Computed values

At the DFT-r2SCAN level, monoclinic Cu$_2$MgO$_4$Si (C2/m, No. 12) shows a cell parameter a of 11.32 angstrom, a unit-cell parameter b of 2.830 angstrom, a lattice constant c of 5.099 angstrom, a mass per unit volume of 4.993 g/cm3, an average distance from each atom to its closest neighbor of 1.831 angstrom and a lattice angle β of the conventional cell of 97.74 °.

At the DFT-r2SCAN level, monoclinic La$_3$P$_2$Se (C2/m, No. 12) shows a cell parameter a of 7.434 angstrom, a unit-cell parameter b of 4.291 angstrom, a lattice constant c of 10.58 angstrom, a mass per unit volume of 5.486 g/cm3, an average distance from each atom to its closest neighbor of 2.996 angstrom and a mean separation ⟨d⟩ between selenium and its 6 closest neighbors of 3.135 angstrom.

At the DFT-HSE06 level, KInI2 (R3m) shows a cell parameter a of 4.912 angstrom, a lattice constant c of 25.96 angstrom, a mass per unit volume of 3.745 g/cm3, an average distance from each atom to its closest neighbor of 3.549 angstrom and a mean separation ⟨d⟩ between indium and its 6 closest neighbors of 3.540 angstrom.

At the DFT-r2SCAN level, MgCO3 (P321) (-2% uniaxial strain along [0001]) shows a cell parameter a of 4.633 angstrom, a lattice constant c of 7.462 angstrom, a mass per unit volume of 3.028 g/cm3, an average distance from each atom to its closest neighbor of 1.450 angstrom, a shortest Mg–neighbor distance in the first coordination shell of 2.081 angstrom and a longest Mg–neighbour distance in the first coordination sphere of 2.122 angstrom. In the lab, unstrained MgCO3 (magnesite, R-3c) shows a density of 3 g/cm³.

At the DFT-r2SCAN level, In2Ga2N3Sb (R3m) (at 4 GPa) shows a cell parameter a of 3.329 angstrom, a lattice constant c of 41.98 angstrom, a mass per unit volume of 6.588 g/cm3, an average distance from each atom to its closest neighbor of 2.110 angstrom, a shortest Ga–neighbor distance in the first coordination shell of 1.934 angstrom and a longest Ga–neighbour distance in the first coordination sphere of 2.020 angstrom.

At the DFT-r2SCAN level, monoclinic PbSSeSn (P2/m, No. 10) ([100] axis strained uniaxially by -1%) shows a cell parameter a of 7.275 angstrom, a unit-cell parameter b of 4.250 angstrom, a lattice constant c of 7.388 angstrom, a mass per unit volume of 6.739 g/cm3, an average distance from each atom to its closest neighbor of 2.976 angstrom and a shortest Sn–neighbor distance in the first coordination shell of 2.957 angstrom.

According to DFT-HSE06, orthorhombic BF$_4$Na (at 4.5 gigapascals) has a cell parameter a of 6.584 angstrom, a unit-cell parameter b of 5.946 angstrom, a lattice constant c of 6.608 angstrom, a mass per unit volume of 2.819 g/cm3, an average distance from each atom to its closest neighbor of 1.529 angstrom and a shortest F–neighbor distance in the first coordination shell of 1.391 angstrom. Experiment gives BF4Na (Cmcm) a = 6.842, b = 6.272, c = 6.795 Å (293 K, synchrotron powder XRD, on the paper's own axes). Experiment gives BF4Na (orthorhombic, Cmcm) at ambient pressure a density of 2.47 g/cm³.

At the rVV10 level, triclinic AsF$_4$ (P1, No. 1) (at 3 gigapascals) shows a cell parameter a of 4.630 angstrom, a unit-cell parameter b of 4.554 angstrom, a lattice constant c of 6.500 angstrom, a mass per unit volume of 4.028 g/cm3, an average distance from each atom to its closest neighbor of 1.769 angstrom and a shortest As–neighbor distance in the first coordination shell of 1.732 angstrom.

According to DFT-r2SCAN, 2H-CuAlO2 (P63/mmc) has a cell parameter a of 2.843 angstrom, a lattice constant c of 11.31 angstrom, a mass per unit volume of 5.138 g/cm3, an average distance from each atom to its closest neighbor of 1.875 angstrom and a mean separation ⟨d⟩ between copper and its 2 closest neighbors of 1.866 angstrom. As measured, it has a = 2.858, c = 11.293 Å (diffraction). As measured, CuAlO2 (delafossite, R-3m) has a density of 5.06 g/cm³.

At the DFT-r2SCAN level, monoclinic BaCdH$_6$Ru (Cm, No. 8) shows a cell parameter a of 8.355 angstrom, a unit-cell parameter b of 5.063 angstrom, a lattice constant c of 5.177 angstrom, a mass per unit volume of 5.426 g/cm3, an average distance from each atom to its closest neighbor of 1.818 angstrom and a lattice angle β of the conventional cell of 94.20 °.

According to DFT-r2SCAN, SrO2 (Cmcm) (+2% biaxial strain in the (001) plane) has a cell parameter a of 5.281 angstrom, a unit-cell parameter b of 8.402 angstrom, a lattice constant c of 4.856 angstrom, a mass per unit volume of 3.688 g/cm3, an average distance from each atom to its closest neighbor of 1.852 angstrom and a shortest Sr–neighbor distance in the first coordination shell of 2.552 angstrom. When unstrained SrO2 (tetragonal, I4/mmm) is measured, the density is 4.71 g/cm³ (X-ray density).

According to r²SCAN+D3(BJ), rhombohedral Ga$_3$InSe$_2$Te$_2$ (R3m, No. 160) ((0001)-plane biaxial strain: +1%) has a cell parameter a of 4.014 angstrom, a lattice constant c of 49.74 angstrom, a mass per unit volume of 5.290 g/cm3, an average distance from each atom to its closest neighbor of 2.565 angstrom, a shortest Se–neighbor distance in the first coordination shell of 2.538 angstrom and a longest Se–neighbour distance in the first coordination sphere of 2.542 angstrom.

According to DFT-r2SCAN, tetragonal CoPt$_8$ (I4/mmm, No. 139) ((001)-plane biaxial strain: +1.5%) has a cell parameter a of 8.431 angstrom, a lattice constant c of 3.822 angstrom, a mass per unit volume of 19.80 g/cm3, an average distance from each atom to its closest neighbor of 2.727 angstrom, a shortest Pt–neighbor distance in the first coordination shell of 2.717 angstrom and a longest Pt–neighbour distance in the first coordination sphere of 2.874 angstrom.

At the DFT-r2SCAN level, trigonal CaIrO$_6$Pt (P312, No. 149) shows a cell parameter a of 5.212 angstrom, a lattice constant c of 4.940 angstrom, a mass per unit volume of 7.476 g/cm3 and an average distance from each atom to its closest neighbor of 1.994 angstrom.

According to DFT-r2SCAN, TiPt4Al (Cmmm) (+1% biaxial strain in the (001) plane) has a cell parameter a of 4.097 angstrom, a unit-cell parameter b of 11.30 angstrom, a lattice constant c of 3.926 angstrom, a mass per unit volume of 15.63 g/cm3, an average distance from each atom to its closest neighbor of 2.613 angstrom and a shortest Pt–neighbor distance in the first coordination shell of 2.594 angstrom.

According to DFT-HSE06, orthorhombic O$_4$Zn$_2$Zr (Imma, No. 74) has a cell parameter a of 6.014 angstrom, a unit-cell parameter b of 6.321 angstrom, a lattice constant c of 8.760 angstrom, a mass per unit volume of 5.704 g/cm3 and an average distance from each atom to its closest neighbor of 2.035 angstrom.

At the HSE06+D3 level, rhombohedral Ga$_2$I$_6$Sn (R3, No. 146) shows a cell parameter a of 7.469 angstrom, a lattice constant c of 23.97 angstrom, a mass per unit volume of 4.386 g/cm3, an average distance from each atom to its closest neighbor of 2.634 angstrom and a mean separation ⟨d⟩ between gallium and its 4 closest neighbors of 2.560 angstrom.

At the DFT-r2SCAN level, rhombohedral Al$_7$As$_4$Sb$_3$ (R3m, No. 160) shows a cell parameter a of 4.166 angstrom, a lattice constant c of 71.58 angstrom, a mass per unit volume of 3.954 g/cm3 and an average distance from each atom to its closest neighbor of 2.512 angstrom.

According to DFT-HSE06, rhombohedral BaO$_8$S$_2$Sr (R$\bar{3}$, No. 148) (at 10 gigapascals) has a cell parameter a of 4.995 angstrom, a lattice constant c of 21.23 angstrom, a mass per unit volume of 4.529 g/cm3, an average distance from each atom to its closest neighbor of 1.654 angstrom, a shortest Ba–neighbor distance in the first coordination shell of 2.710 angstrom and a longest Ba–neighbour distance in the first coordination sphere of 2.891 angstrom.

According to DFT-r2SCAN, monoclinic CGeSn$_4$ (Cm, No. 8) (at 1.5 gigapascals) has a cell parameter a of 13.68 angstrom, a unit-cell parameter b of 4.097 angstrom, a lattice constant c of 5.941 angstrom, a mass per unit volume of 6.157 g/cm3, an average distance from each atom to its closest neighbor of 2.290 angstrom and a shortest Ge–neighbor distance in the first coordination shell of 1.975 angstrom.

According to DFT-r2SCAN, tetragonal Ge$_2$W (I4/mmm, No. 139) has a cell parameter a of 3.323 angstrom, a lattice constant c of 8.181 angstrom, a mass per unit volume of 12.10 g/cm3, an average distance from each atom to its closest neighbor of 2.670 angstrom, a shortest W–neighbor distance in the first coordination shell of 2.699 angstrom and a longest W–neighbour distance in the first coordination sphere of 2.762 angstrom. Experimentally, it has a = 3.337, c = 8.276 Å (MoSi2 type, W-rich limit of homogeneity range, quenched from 77 kbar synthesis, X-ray powder diffraction) and a density of 12.1 g/cm³ (MoSi2 type, X-ray density, Ge-rich limit of homogeneity range, X-ray powder diffraction).

At the DFT-HSE06 level, monoclinic Al$_3$AsInSb$_3$ (Cm, No. 8) shows a cell parameter a of 14.37 angstrom, a unit-cell parameter b of 4.339 angstrom, a lattice constant c of 7.527 angstrom, a mass per unit volume of 4.571 g/cm3, an average distance from each atom to its closest neighbor of 2.599 angstrom and a lattice angle β of the conventional cell of 100.0 °.

According to DFT-r2SCAN, CuBC4N4 (P-43m) (+1.2% biaxial strain in the (111) plane) has a cell parameter a of 5.397 angstrom, a mass per unit volume of 1.886 g/cm3, an average distance from each atom to its closest neighbor of 1.274 angstrom, a shortest B–neighbor distance in the first coordination shell of 1.585 angstrom, a longest B–neighbour distance in the first coordination sphere of 1.587 angstrom and a strain component in the direction normal to (111) of -1.779 %. Experiment gives unstrained CuBC4N4 (P-43m) a density of 1.849 g/cm³ (from X-ray cell). Experiment gives unstrained CuBC4N4 (P-43m) a = 5.431 Å (X-ray diffraction).

At the DFT-r2SCAN level, MgAl2O4 spinel (Fd-3m) (-4.5% uniaxial strain along [111]) shows a cell parameter a of 8.012 angstrom, a mass per unit volume of 3.683 g/cm3, an average distance from each atom to its closest neighbor of 1.892 angstrom, a shortest Mg–neighbor distance in the first coordination shell of 1.888 angstrom, a longest Mg–neighbour distance in the first coordination sphere of 1.930 angstrom and an average transverse strain of 0.969 %. In the lab, unstrained MgAl2O4 (spinel, Fd-3m) shows a = 8.103 Å (synthetic) and a density of 3.6 g/cm³ (296 K).

According to r²SCAN+D3(BJ), rhombohedral BrOY (R$\bar{3}$m, No. 166) has a cell parameter a of 3.819 angstrom, a lattice constant c of 29.71 angstrom, a mass per unit volume of 4.908 g/cm3, an average distance from each atom to its closest neighbor of 2.485 angstrom and a mean separation ⟨d⟩ between bromine and its 3 closest neighbors of 2.923 angstrom.

At the DFT-r2SCAN level, sulvanite-type Cu$_3$Te$_4$V shows a cell parameter a of 5.907 angstrom, a mass per unit volume of 6.059 g/cm3, an average distance from each atom to its closest neighbor of 2.559 angstrom and a mean separation ⟨d⟩ between copper and its 4 closest neighbors of 2.559 angstrom. In experiments on it, a = 5.859 Å (powder).

According to DFT-r2SCAN, tetragonal Cu$_4$Si (I4/m, No. 87) ([001] axis strained uniaxially by +0.75%) has a cell parameter a of 5.601 angstrom, a lattice constant c of 3.695 angstrom, a mass per unit volume of 8.088 g/cm3, an average distance from each atom to its closest neighbor of 2.460 angstrom, a shortest Cu–neighbor distance in the first coordination shell of 2.460 angstrom and a longest Cu–neighbour distance in the first coordination sphere of 2.575 angstrom. Measurements on unstrained Cu4Si (phase not stated) find a density of 7.53 g/cm³.

At the HSE06+D3 level, montroydite (HgO) ((001)-plane biaxial strain: -1%) shows a cell parameter a of 6.582 angstrom, a unit-cell parameter b of 5.659 angstrom, a lattice constant c of 3.660 angstrom, a mass per unit volume of 10.55 g/cm3, an average distance from each atom to its closest neighbor of 2.028 angstrom and a shortest Hg–neighbor distance in the first coordination shell of 2.028 angstrom. In experiments on HgO (Pnma), a = 6.613, b = 5.521, c = 3.522 Å (diffraction, on the paper's own axes). In experiments on unstrained HgO (Pnma), the density is 11.3 g/cm³.

At the DFT-r2SCAN level, tetragonal CoGeMg (P4/nmm, No. 129) ((001)-plane biaxial strain: -0.75%) shows a cell parameter a of 3.827 angstrom, a lattice constant c of 6.149 angstrom, a mass per unit volume of 5.747 g/cm3, an average distance from each atom to its closest neighbor of 2.489 angstrom, a shortest Co–neighbor distance in the first coordination shell of 2.360 angstrom and a longest Co–neighbour distance in the first coordination sphere of 2.360 angstrom. In the lab, unstrained CoGeMg (P4/nmm) shows a = 3.896, c = 6.193 Å (X-ray diffraction).

At the DFT-r2SCAN level, cubic K$_2$NbO$_6$Ru (Fm$\bar{3}$m, No. 225) shows a cell parameter a of 7.859 angstrom, a mass per unit volume of 5.038 g/cm3 and an average distance from each atom to its closest neighbor of 2.113 angstrom.

At the DFT-r2SCAN level, L12 NbRh$_3$ shows a cell parameter a of 3.866 angstrom, a mass per unit volume of 11.54 g/cm3 and an average distance from each atom to its closest neighbor of 2.734 angstrom. Experiment gives NbRh3 (Pm-3m) a = 3.865 Å (L1_2).

At the DFT-r2SCAN level, Fe5Ni (P4/mmm) (-3% uniaxial strain along [001]) (remark: not the ground state) shows a cell parameter a of 2.504 angstrom, a lattice constant c of 11.18 angstrom, a mass per unit volume of 8.007 g/cm3, an average distance from each atom to its closest neighbor of 2.493 angstrom, a shortest Ni–neighbor distance in the first coordination shell of 2.481 angstrom and a longest Ni–neighbour distance in the first coordination sphere of 2.504 angstrom.